Q: What does r²SCAN give for Li_Ge (site 2 of 2) in 4H-germanium (P6_3/mmc, No. 194) (3.12% Li-doped) (remark: doubtful: the k-mesh, or the interpolation on it, may be too coarse)?
A: The average bond length at the dopant site (4 nearest neighbors) is 2.451 angstrom.

Task: estimate the rMS-RPBEl result for Ce2Fe2O3S2 (I4/mmm, No. 139) (remark: doubtful).
Answer: electronic density of states near the Fermi level (within about 0.2 eV) 1.117 states/eV per atom, spin polarisation near the Fermi level -87.79 % and maximum spin magnetic moment on a single atom 3.181 Bohr magnetons

Q: What does DFT-LDA give for the ordered Mg0.5Cd0.5S0.5Se0.5(100) surface (Pmn2_1, No. 31) (6.2 Å thin film)?
A: The valence band maximum below the vacuum level is 6.1 eV.

Task: estimate the GGA-PBEsol result for the (101) surface of TaNb4Mn5 (P4/mmm) (8.9 Å film).
Answer: electronic density of states near the Fermi level (within about 0.2 eV) 0.916 states/eV per atom

Task: estimate the r²SCAN result for the Au5Ag2Al(100) surface (Pbam, No. 55) (5.6 Å thin film).
Answer: WF 4.5 eV

Q: What does r²SCAN give for a neutral Ge-on-Mg antisite in MgLa2Ge2 (P4/mbm) (30-atom cell)?
A: The mean radial shift ⟨Δr⟩ of the defect's first neighbours (negative if inward) is 0.065 angstrom and the maximum host-atom displacement Δr_max is 0.224 angstrom.

Task: estimate the r²SCAN result for the ordered Hf0.5Zr0.5N(11-20) surface (P-6m2, No. 187) (6.3 Å thin film).
Answer: average nearest-neighbor distance 2.123 angstrom, extent of the slab's atomic coordinates along the surface normal 4.740 angstrom and minimum atomic pair distance r_min 2.057 angstrom

Q: What does HSE give for Ta_W (next to 6 Ti and 8 W) in Ti2W5 (R-3m, No. 166) (5% Ta-doped)?
A: The electronic density of states near the Fermi level (within about 0.4 eV) is 0.698 states/eV per atom.

Task: estimate the SevenNet-0 (machine-learned potential) result for CuPt-ordered GaP0.5As0.5 (R3m, No. 160).
Answer: E_f -0.4 eV per atom

Task: estimate the r²SCAN result for Lu_Zr in monoclinic zirconium dioxide (P2_1/c, No. 14) (12.5% Lu-doped).
Answer: calculated largest eigenvalue gap in the neighborhood of the Fermi level 4.295 eV and calculated gap between the highest occupied and lowest unoccupied levels 0.000 eV
When undoped ZrO2 (P21/c) is measured, the band gap is 5.5 eV.

Q: What does AM05 give for the Ti4Ta2C5(110) surface (C2/m, No. 12) (13.3 Å thin film)?
A: The electronic density of states near the Fermi level (within about 0.2 eV) is 0.433 states/eV per atom.

Q: What does GGA-PBEsol give for Sr_La in LaAuS2 (C2/m, No. 12) (1 of 9 replaced)?
A: The substitution energy E_sub is 1.9 eV.

Task: estimate the TASK result for the YFeCrSi2(100) surface (I-4m2, No. 119) (7.7 Å thin film).
Answer: electronic density of states near the Fermi level (within about 0.2 eV) 0.581 states/eV per atom, spin polarisation near the Fermi level 5.43 % and maximum spin magnetic moment on a single atom 3.717 Bohr magnetons

Q: What does HSE give for Cu_Fe in FePd3 (P6_3/mmc, No. 194) (1 of 6 replaced)?
A: The electronic density of states near the Fermi level (within about 0.4 eV) is 0.438 states/eV per atom, the spin polarisation near the Fermi level is -45.07 %, the total magnetization of the cell is 22.02 Bohr magnetons and the maximum spin magnetic moment on a single atom is 3.859 Bohr magnetons.

Q: What does DFT-LDA give for neutral Sn_Ge in ordered LaCuGe0.5Sn0.5 (P-6m2, No. 187) (supercell size: 24 atoms, reference: pure elements) (remark: doubtful: it includes the strain energy of another functional's geometry)?
A: The formation energy is 0.0 eV.

Q: What does GGA-PBEsol give for Y6AsSb5 (C2/m, No. 12)?
A: The electronic density of states near the Fermi level (within about 0.4 eV) is 0.170 states/eV per atom, the Voigt–Reuss–Hill shear modulus is 39.20 GPa, the E_VRH is 98.55 GPa, the ν (Hill average) is 0.257, the polycrystalline P-wave velocity is 4.445 km/s and the polycrystalline shear wave velocity is 2.543 km/s.